DFT results

Sc4RhCo2Cd (space group R-3m)
functional: r2SCAN+rVV10
density of states within about 0.2 eV of the Fermi energy: 0.662 states/eV per atom
near-EF spin polarization: -7.31 %
highest spin magnetic moment among all atomic sites: 1.530 μB

SiO2 (space group P2_12_12_1, No. 19), (010) plane strained biaxially by -1%
functional: BEEF-vdW
calculated lowest direct band-gap energy E_dir: 5.765 eV
expt.: unstrained SiO2 (P42/mnm): optical gap 8.75 eV (single crystal, 290 K, optical absorption threshold)

C9H7P3 (space group P-1, No. 2), (001) plane strained biaxially by -1%
functional: r2SCAN+D3(BJ)
calculated lowest direct band-gap energy E_dir: 1.343 eV

MnWC2 (space group P63/mmc)
functional: r²SCAN
remark: doubtful: a missing or small moment may come from starting with too little spin, or none; without LO-TO splitting
highest phonon wavenumber at q = 0 (without LO–TO splitting): 760 cm⁻¹

W5Al2C3 (space group R-3m)
functional: BEEF-vdW
remark: doubtful: it includes the strain energy of another functional's geometry
E_f: 0.1 eV atom⁻¹

Al3B3N3SbP2 (space group P31m, No. 157)
functional: PBEsol+D3(BJ)
cell volume per atom: 12 Å³/atom

MgHg4S2Se3 (space group R3m, No. 160), (0001) plane strained biaxially by -2.25%
functional: HSE
calculated electronic band gap: 0.3 eV

Mg2HgZn2Te5 (space group I-4m2, No. 119)
functional: PET-MAD-S 1.6 (machine-learned potential)
remark: without LO-TO splitting
highest phonon wavenumber at q = 0 (without LO–TO splitting): 303 cm⁻¹

TiMo3S2Te6 (space group P3m1, No. 156), at 3 GPa
functional: MVS
calculated electronic band gap: 0.0 eV

TiCoNiAl (space group P4_2/mmc, No. 131)
functional: GGA-PBEsol
mass density: 6.562 g/cm3
mean NN distance: 2.511 Å

Co3PtNi2 (space group I41/amd), -1.2% biaxial strain in the (001) plane
functional: GGA-PBEsol
cell volume per atom: 11 Å³/atom

CdMnSe2 (space group Cm, No. 8), (001) biaxial strain, ε∥ = +1.6%, ε⊥ = 0
functional: DFT-LDA
remark: doubtful
harmonic mean of the directional hole effective masses: 0.321 m0

Cd3Sn4S3Se4 (space group R3m, No. 160)
functional: MACE-MPA-0 (machine-learned potential)
E_f: -0.4 eV atom⁻¹

Ba2Mg4CoPt (space group Amm2, No. 38), 44% unlike-species pairs, Amm2 ordering
functional: r²SCAN
mass density: 4.749 g/cm3
mean NN distance: 2.892 Å
cell length a: 8.380 Å
cell parameter along the b axis: 13.24 Å
cell parameter along the c axis: 11.84 Å

SrGeF6 (space group R-3m)
functional: GGA-PBEsol
lowest ω_opt(Γ) (< 0 if imaginary): -69.03 cm⁻¹

ZnNi5 (space group Cmmm, No. 65)
functional: HSE
calculated electronic band gap: 0.0 eV

HfPdCuIn (space group F-43m, No. 216)
functional: vdW-DF3-opt2
density of states within about 0.2 eV of the Fermi energy: 0.385 states/eV per atom
⟨vF⟩: 5.328 10⁵ m/s

NbPdSi (space group Pnma)
functional: HISS
density of states within about 0.4 eV of the Fermi energy: 0.395 states/eV per atom

β-Li3TaO4, [100] axis strained by -3%, remaining dimensions unchanged
functional: r²SCAN
remark: doubtful
harmonic mean of the directional hole effective masses: 1.827 m0

Hf2Mn (space group C2/m)
functional: GGA-PBEsol
cell volume per atom: 18 Å³/atom

AuAg2SnBi (space group P3m1), on the lattice of AuIn2SnBi
functional: SCAN+rVV10
density of states within about 0.2 eV of the Fermi energy: 0.446 states/eV per atom

wurtzite SiC, starting prototype: wurtzite
functional: DFT-LDA
ΔE relative to P63mc: 3.33 meV per atom

RbEuSe2 (space group R-3m, No. 166)
functional: MVS
density of states within about 0.2 eV of the Fermi energy: 0.601 states/eV per atom
⟨vF⟩: 1.547 10⁵ m/s
near-EF spin polarization: 98.97 %
highest spin magnetic moment among all atomic sites: 6.199 μB

Ba3MgTa2O9 (space group P-3m1), at 3 GPa
functional: PET-OMAD-S (machine-learned potential)
cell volume per atom: 13 Å³/atom
expt.: Ba3MgTa2O9 (P-3m1) at ambient pressure: volume 13.65 Å³/atom (diffraction)

Ba2SrCaS4 (space group Imma)
functional: PET-OMat-S+D3(BJ) (machine-learned potential)
bulk modulus: 49 GPa

Al2TeS4 (space group C2/m, No. 12)
functional: PET-OMat-S+D3(BJ) (machine-learned potential)
E_f: -0.8 eV atom⁻¹

MgZnO2 (space group P3m1, No. 156), under uniaxial strain of -3% in the [11-20] direction
functional: HSE
calculated electronic band gap: 3.5 eV
expt.: Mg0.5Zn0.5O (alloy): band gap 4.5 eV (film)

V2Mn3Al (space group P4/mmm)
functional: PET-OMat-S (machine-learned potential)
elastic modulus C44: 85.28 GPa
Voigt-Reuss-Hill Poisson ratio ν_VRH: 0.227
longitudinal sound speed in the polycrystalline material: 6.425 km s⁻¹
speed of sound (shear waves, polycrystal): 3.818 km s⁻¹
Debye characteristic temperature from elastic data: 546.7 K

Ti7W6 (space group R-3m, No. 166)
functional: SevenNet-l3i5 (machine-learned potential)
lowest ω_opt(Γ) (< 0 if imaginary): 47.33 cm⁻¹

HfReSe3Te (space group P3m1, No. 156)
functional: vdW-DF2
E_f: -0.6 eV atom⁻¹

SnF4 (space group C2/c, No. 15)
functional: HSE06+D3
remark: doubtful
harmonic mean of the directional hole effective masses: 2.627 m0

Co4P4Se3S (space group R3, No. 146), (11-20) plane strained biaxially by +2%
functional: SCAN0
calculated lowest direct band-gap energy E_dir: 3.057 eV